Simulation summary

Zr$_{6}$VGa$_{2}$, (10$\bar{1}$0) slab, about 13 Å thick (on the ordered crystal's own axes), with Sn for the outermost Ga by optPBE-vdW -> density of states within about 0.2 eV of the Fermi level 1.197 states/eV per atom
tetragonal Rb$_{3}$AuI$_{2}$ (100) (I4/mmm), 10.2 Å film by DFT (PBEsol) -> electron affinity 2.05 eV
tetragonal MgY$_{2}$In$_{9}$ (P4/mmm), neutral antisite Y on the In sublattice (site 1 of 4), 24-atom cell, from the pure elements by HSE06 hybrid DFT (remark: doubtful: it includes the strain energy of another functional's geometry) -> formation energy -0.88 eV
tetragonal NbCrN (P4/nmm), neutral missing N atom, 24-atom cell by r2SCAN meta-GGA -> density of states within about 0.4 eV of the Fermi level 0.437 states/eV per atom
tetragonal Zr$_{2}$AuAg (100) (I4/mmm), 10.6 Å film by EAM (force field) -> surface energy 1.32 J/m2
orthorhombic ordered Mg$_{0.5}$Cd$_{0.5}$O (Pmmn), neutral missing O atom (next to 2 Cd and 4 Mg), 32-atom cell by GW (G0W0@r2SCAN) -> computed widest gap near the Fermi level 2.495 eV, computed gap between filled and empty levels 2.495 eV
orthorhombic Ti$_{3}$AgCu$_{4}$ (Pmm2) by HSE06 hybrid DFT -> density of states within about 0.4 eV of the Fermi level 0.543 states/eV per atom
In3N2P (P1), Si substituting for N (site 2 of 4), 1 in 16 by optPBE-vdW (remark: doubtful) -> substitution energy 1.36 eV
monoclinic Nb$_{4}$W$_{3}$Mo$_{4}$ (110) (C2/m), 8.9 Å film by r2SCAN meta-GGA -> mean distance to the nearest neighbour 2.671 Å, distance between the film's outermost nuclei 8.185 Å, shortest distance between two atoms 2.595 Å
cubic CrNi$_{3}$Te$_{4}$ (P$\bar{4}$3m) by DFT (PBEsol) -> density of states within about 0.4 eV of the Fermi level 0.756 states/eV per atom, spin polarisation near the Fermi level -13.23 %, largest spin moment on one atom 1.164 μB
triclinic Bi$_{4}$Ta$_{2}$O$_{11}$ (P$\bar{1}$), Cd replacing Bi (site 3 of 4), 1 in 8 by MS1 (remark: doubtful: it includes the strain energy of another functional's geometry) -> substitution energy 0.98 eV
KInIBr2 (P1) by r2SCAN meta-GGA (remark: doubtful) -> mean electron effective mass 0.41 m_e
tetragonal Pd$_{3}$AuZn$_{4}$ (P4/mmm), Cu replacing Au, 1 in 4 by DFT (PBEsol) -> substitution energy 0.31 eV
monoclinic Ti$_{3}$Si$_{5}$C$_{8}$ (Cm), Al replacing Si (site 5 of 5), 1 in 10 by TPSS (remark: doubtful: it includes the strain energy of another functional's geometry) -> substitution energy 1.32 eV
trigonal LaCoPoO$_{6}$ (11$\bar{2}$0) (P312), 5.2 Å film by DFT (PBEsol) -> mean distance to the nearest neighbour 1.888 Å, distance between the film's outermost nuclei 4.586 Å, shortest distance between two atoms 1.669 Å
cubic Ca$_{2}$MgMoO$_{6}$ (Fm$\bar{3}$m) by DFT (PBEsol) -> formation energy -2.67 eV/atom
L12 Fe$_{3}$Ge, Pb replacing Ge, 1 in 8 by DFT-LDA -> density of states within about 0.4 eV of the Fermi level 1.139 states/eV per atom, spin polarisation near the Fermi level -57.06 %, net spin moment of the cell 50.14 μB, largest spin moment on one atom 2.123 μB
cubic VIr$_{3}$ (Pm$\bar{3}$m), W replacing Ir, 1 in 24 by r2SCAN+SOC (remark: doubtful: it includes the strain energy of another functional's geometry) -> substitution energy 0.73 eV
tetragonal Ta$_{2}$Mn (001) (I4/mmm), 9.7 Å film by HSE03 -> work function 4.36 eV
Mg3Cd2Zn3O8 (Cm), neutral Zn vacancy (site 2 of 3), 32-atom cell by HSE06 hybrid DFT -> computed widest gap near the Fermi level 1.563 eV, computed gap between filled and empty levels 0.328 eV, net spin moment of the cell 2 μB, largest spin moment on one atom 0.468 μB
monoclinic YSbS$_{3}$ (P2$_{1}$/m) by r2SCAN meta-GGA -> lattice constant a 7.553 Å, lattice constant b 4.012 Å, lattice constant c 7.722 Å
CoSeBr (P-1), S substituting for Se, 1 in 12 by HSE06 hybrid DFT -> computed widest gap near the Fermi level 1.901 eV, computed gap between filled and empty levels 1.901 eV
monoclinic Ba$_{2}$AlTe$_{4}$ (P2$_{1}$/m), neutral missing Te atom (site 2 of 3), 28-atom cell by DFT-LDA (remark: doubtful: the cells may differ in a second way, such as a distortion that only some of them made, so their differences needn't come from the stated change) -> density of states within about 0.4 eV of the Fermi level 0.056 states/eV per atom
tetragonal Cs$_{2}$VF$_{4}$ (100) (I4/mmm), 4.2 Å film by HSE06 hybrid DFT (remark: not the ground state) -> surface energy 0.30 J/m2
tetragonal La$_{5}$CoSn (P4/mmm), Ni replacing Co, 1 in 4 by HSE06 hybrid DFT -> density of states within about 0.4 eV of the Fermi level 0.919 states/eV per atom
α-PbO2-type MgF$_{2}$ (010), 11.1 Å film by DFT-LDA -> ionization energy 8.90 eV
trigonal Mo$_{3}$VSe$_{3}$Te$_{5}$ (P3m1), neutral antisite vanadium on the Mo sublattice (site 2 of 3), 36-atom cell by TASK -> density of states within about 0.4 eV of the Fermi level 0.301 states/eV per atom, spin polarisation near the Fermi level 4.32 %, net spin moment of the cell 3.602 μB, largest spin moment on one atom 1.667 μB
rhombohedral Ba$_{2}$La$_{2}$CoTe$_{2}$O$_{12}$ (R$\bar{3}$) by PBEsol+SOC -> largest spin moment on one atom 2.549 μB, largest orbital moment on one atom, in size 0.161 μB; vs lab value: ordered moment = 0.63 μB (for Co, 1.6 K, powder neutron diffraction)
orthorhombic Pb$_{3}$CdS$_{4}$ (100) (Imm2), 8.1 Å film by HSE12+SOC -> electron affinity 3.23 eV
monoclinic RuBiAs (010) (P2$_{1}$/c), 9.7 Å film by r2SCAN meta-GGA -> mean distance to the nearest neighbour 2.472 Å, distance between the film's outermost nuclei 8.509 Å, shortest distance between two atoms 2.340 Å
orthorhombic Ta$_{2}$Nb$_{3}$Au (Cmmm) by DFT (PBEsol) -> density of states within about 0.4 eV of the Fermi level 0.958 states/eV per atom, energy of mixing from Nb5Au and Ta5Au in the Cmmm structure 9.143 meV/atom
tetragonal Cs$_{2}$TeCl$_{4}$I$_{2}$ (101) (I4/mmm), 18.8 Å film by DFT (PBEsol) -> surface energy 0.05 J/m2